First-principles data

Q: What does r2SCAN-L give for the Ti-Ag-Au compound Ti6AgAu (Pm-3)?
A: The heat of formation is -0.1 eV per atom.

Q: What does DFT (r2SCAN) give for the Mg-Ir-Sn compound MgIr2Sn2 (P-3m1) (-1.5% (11-20) biaxial strain)?
A: The electronic density of states near the Fermi level (within about 0.2 eV) is 0.381 states/eV per atom, the E_strain is 6.815 meV per atom and the ⟨σ∥⟩ (tension positive) is -3.982 GPa.

Q: What does PET-MAD-S 1.6 (machine-learned potential) give for the K-Na-Cd-Sn compound KNaCdSn (F-43m)?
A: The polycrystalline longitudinal sound velocity is 3.099 km/s, the isotropic aggregate VS is 1.733 km/s and the Debye temperature derived from elastic moduli is 191.5 K.

Task: estimate the SevenNet-0 (machine-learned potential) result for SrPb3O4 (strontium lead oxide) (I4mm) (remark: doubtful: it includes the strain energy of another functional's geometry).
Answer: enthalpy of mixing ΔH_mix from the P4/nmm end members PbO and SrO -5.106 meV per atom

Q: What does hybrid DFT (HSE06) give for LiClF2 (P6_3/mmc)?
A: The heat of formation is -1.6 eV per atom.

Task: estimate the DFT (r2SCAN) result for InFeB2O6 (R-3) (-2% uniaxial strain along [11-20]) (remark: not the ground state).
Answer: highest spin moment of any atom 4.122 μB, E_strain 3.333 meV per atom and σ_uniaxial (tensile > 0) -5.463 GPa

Task: estimate the DFT (r2SCAN) result for Mn2Mo (Fmmm) (remark: doubtful).
Answer: cell volume per atom 14 Å³ per atom

Task: estimate the r2SCAN+D3(BJ) result for NO2 (Im-3) (at 3 GPa).
Answer: cell volume per atom 11 Å³ per atom
Experiment gives NO2 (Im-3) at ambient pressure a volume of 12.94 Å³/atom (100 K, diffraction).

Task: estimate the PBEsol+DMFT result for the Co-Pt compound CoPt (Pmma).
Answer: largest persistent d-electron local moment in the paramagnet 1.250 μB, maximum equal-time d-shell moment 1.792 μB and m*/m_band 2.659

Q: What does PET-OMAD-S+D3(BJ) (machine-learned potential) give for CaRuCdH6 (calcium ruthenium cadmium hydride) (Cm)?
A: The lowest zone-center optical phonon frequency (negative if imaginary) is -38.90 1/cm.

Q: What does OFR2 give for ordered Zn1.5Cd0.5OS (C2)?
A: The calculated bandgap is 1.0 eV.

Task: estimate the SevenNet-0 (machine-learned potential) result for CdB2TiO6 (R-3).
Answer: heat of formation -2.4 eV per atom